DFT results

- hexagonal YCuSi (P-6m2): DFT-r2SCAN (remark: doubtful: it relaxed to a cell whose proportions differ from the given one's by over 8%) V/N 18.8 Å³ per atom; vs experiment: YCuSi (P63/mmc): volume = 18.49 Å³/atom (diffraction)
- TiSi2-type RuAl2, +1.5% uniaxial strain along [010]: evGW0@r2SCAN calculated band gap 1.08 eV; vs experiment: unstrained RuAl2 (Fddd): band gap = 0.3 eV (polycrystal, 95% dense, Arrhenius fit of resistivity above 500 K)